Computed values

## sulphur dioxide (Aea2)
r²SCAN+rVV10 results
V/N: 16.9 Å^3/atom
lab value: volume = 18.45 Å³/atom (143 K, diffraction)

## Ti2GaB2 (P-6m2), (10-13) surface
r2SCAN results
surface energy per unit area: 2.63 J m-2

## BaPbFeNbO6 (Aem2)
r²SCAN+U, an upper bound results
ferroelectric double-well depth: 3.1 meV atom⁻¹
polarization switching barrier: 3.1 meV atom⁻¹

## BeSiS3 (P42/mnm), temperature: 300
r2SCAN results
Tr(κL)/3 of the isotopically pure material at room temperature (BTE, r2SCAN functional): 18.65 W/mK
four-phonon contribution to the total scattering rate of heat-carrying phonons at room temperature (BTE, r2SCAN): 6.1 %
r2SCAN BTE mean free path Λ50 at 50% thermal conductivity accumulation at room temperature: 70.6 nm

## BeGe4Te5(01-14) surface (P3m1)
r²SCAN+rVV10 results
surface energy per unit area: 0.41 J m-2

## Se8S(100) surface (C2)
r²SCAN+rVV10 results
VBM depth below vacuum: 5.29 eV

## Ti2Nb2In (I4/mmm)
r2SCAN results
calculated density: 7.21 g/cm³
cohesive energy Ec: 5.07 eV per atom
N(EF): 0.899 per eV per atom

## Li2PdPt (P-6m2)
r2SCAN results
magnetic moment per atom: 0.00 μB/atom

## AuS (C2/m), temperature: 300
derived from AMSET without the carriers' screening of phonons (r²SCAN's bands fitted to HSE06's, with spin-orbit coupling), and from the phonons' Boltzmann equation (r²SCAN+rVV10) results
p-type zT_max at 600 K with κ_lat extrapolated from 300 K: 0.27

## Ca2Al3Si5 (Pm)
r²SCAN, from the optical spectrum results
ωp,intra: 3.63 eV

## Be3Ge2O7 (P21)
r2SCAN results
G: 72 GPa
modulus of elasticity: 176 GPa

## MgZn2O3 (Cmc21)
r2SCAN results
calculated density: 4.76 g/cm³
energy above the convex hull of competing phases: 33 meV atom⁻¹
cohesive energy Ec: 4.24 eV per atom